Calculated properties

[PBEsol] Au1 Ni2 Si1 (space group Fm3̄m): ΔHf = -0.2 eV per atom
[MACE-MPA-0 (machine-learned potential)] shandite-type Ni₃Sn₂S₂ (space group R3̄m): ΔHf = -0.4 eV per atom
[r2SCAN] Ge4 Ti1 W1 (space group P4/mmm): ΔHf = -0.1 eV per atom
[PW91] Ag1 Au2 (space group I4/mcm) (remark: doubtful: it includes the strain energy of another functional's geometry): ΔHf = 0.2 eV per atom
[PET-OMat-S (machine-learned potential)] Mo3 W1 (space group P4/mmm): ΔHf = 0.0 eV per atom
[optB88-vdW] La1 Ru4 Si4 Y1 (space group Cmmm) (remark: doubtful: it includes the strain energy of another functional's geometry): ΔHf = -0.8 eV per atom
[SevenNet-0 (machine-learned potential)] Ga3 Pt2 (space group P3̄m1) (remark: doubtful: it relaxed to a cell whose proportions differ from the given one's by over 8%): ΔHf = -0.6 eV per atom
[r2SCAN] Nb3ZrN4 (space group P-6m2): ΔHf = -1.4 eV per atom
[MACE-MPA-0 (machine-learned potential)] Hf2CO (space group R-3m): ΔHf = -1.9 eV per atom
[PET-OMat-S (machine-learned potential)] fcc lanthanum(III) hydride: ΔHf = -0.6 eV per atom
[PET-OMAD-S (machine-learned potential)] β-AgI (space group P63mc): ΔHf = -0.3 eV per atom [measured: formation enthalpy -62 kJ/mol, or -0.32 eV per atom (at 298 K, from a thermochemical table)]
[MACE-MPA-0 (machine-learned potential)] Ga1 In1 P2 (space group R3̄m): ΔHf = 0.0 eV per atom